Simulation summary

r2SCAN meta-GGA run on Al3BC (P6_3cm, hexagonal) finished: energy cost of the most favourable interchange of two atoms of different species = 5.36 eV
HSE06 hybrid DFT run on double perovskite strontium nickel tungstate (I4/m, tetragonal) finished: computed lowest direct bandgap = 4.33 eV; vs experiment: band gap = 3.3 eV (powder, UV-vis diffuse reflectance)
r2SCAN meta-GGA run on (111)-oriented ZrMoN2 surface (Pnma, orthorhombic) finished: γ_surf = 2.09 J/m2
r2SCAN+rVV10 run on Ba2Cu2S3 (C2/m, monoclinic) finished: cell volume per atom = 25.4 Å³ per atom
HSE06 hybrid DFT run on WTe3O12 (P-1, triclinic) finished: computed energy band gap = 3.60 eV
r2SCAN+rVV10 run on Na2AgGdBr6 (P2_1/c, monoclinic) (remark: the magnetic order is undecided) finished: total magnetic moment per atom = 0.70 μB/atom
optB88-vdW run on Ca2Cu (Pnma, orthorhombic) finished: ΔH_f = -0.17 eV atom⁻¹
DFT (PBEsol) run on Pr2Co2Al (Immm), (001) surface, no spin finished: work function φ = 2.40 eV
r2SCAN, for its lowest face run on Zr4CN3 (C2/m, monoclinic) finished: surface energy γ = 1.63 J/m2, work function = 2.36 eV
r2SCAN's harmonic phonons run on Sc2In4O9 (P-3c1, trigonal) finished: fixed-lattice zero-point renormalisation (ZPR) of the bandgap using r2SCAN phonons = -345 meV, electron–phonon band gap shift at 300 K from r2SCAN phonons, excluding thermal expansion = -422 meV
r2SCAN+rVV10 run on FeTaTe2 (P2_1/c, monoclinic) finished: cell volume per atom = 23.5 Å³ per atom
r2SCAN meta-GGA run on Ti2CrPd (P4/mmm, tetragonal) finished: maximum local moment m_max = 1.22 μ_B, magnetization = 0.06 T, magnitude of the spin polarization at the Fermi level = 46 %, ferromagnetic stabilization energy relative to the lowest competing magnetic order = 9 meV per magnetic atom
r2SCAN meta-GGA run on Ca2Ru3O8 (C2/m, monoclinic) finished: theoretical density = 5.11 g/cc, signed distance to the hull of all other phases (positive above) = 35 meV/atom, cohesive energy per atom = 5.36 eV atom⁻¹
DD-r2SCANH with spin-orbit coupling run on defect chalcopyrite cadmium aluminum sulfide (I-4, tetragonal) finished: computed energy band gap = 4.74 eV; vs experiment: band gap = 4.2 eV (tetragonal, approximate)
HSE06 hybrid DFT run on Sr16TaNb7O24N8 (Amm2, orthorhombic) finished: computed energy band gap = 1.51 eV
r2SCAN meta-GGA run on Ti4GaC2 (Cmcm, orthorhombic) (remark: −1.43 eV on another face) finished: r²SCAN ΔE_ads(H) = -1.16 eV